1. rhombohedral GaAlP2 in R3m: PET-OMAD-S (machine-learned potential) Hill shear modulus 39.46 GPa, isotropic Young's modulus in the Voigt–Reuss–Hill (VRH) scheme 100.6 GPa, elastic stiffness constant C11 132.9 GPa, elastic stiffness constant C12 49.10 GPa, elastic stiffness constant C13 36.20 GPa, elastic stiffness constant C33 161.2 GPa
2. Ni3Si5As in P3m1: DFT-LDA (remark: doubtful: it includes the strain energy of another functional's geometry) heat of formation -0.37 eV atom⁻¹
3. CuPt-ordered Ga2PAs in R3m, uniaxial strain ε = -1.5% along [0001]: GFN1-xTB (tight binding) wavenumber of the lowest-lying optical phonon at the Brillouin zone centre (negative if imaginary) 57.00 1/cm
4. monoclinic Ta3VO10 in Pm, +2% [100] uniaxial strain, lateral dimensions fixed: GLLB-SC calculated minimum vertical band gap 2.981 eV
5. trigonal W4S3Se5 in P3m1, P3m1 ordered phase, 25% dissimilar pairs: RPBE (remark: doubtful: it includes the strain energy of another functional's geometry) heat of formation -0.51 eV atom⁻¹
6. FeCrSiGe in P21, +0.5% biaxial strain in the (100) plane: DFT (PBEsol) maximum first-shell bond length around silicon 2.591 angstrom, out-of-plane strain ε⊥ for the (100) orientation -0.328 %
7. tetragonal In3P2Sb in I-4m2: MACE-MPA-0 (machine-learned potential) bulk modulus 56 GPa
8. cubic perovskite LiNbO3: DFT (PBEsol) heat of formation -2.52 eV atom⁻¹ [experiment: LiNbO3 (rhombohedral, R3c): formation enthalpy -1342 kJ/mol (powder, 298 K, oxide melt solution calorimetry with thermochemical cycle)]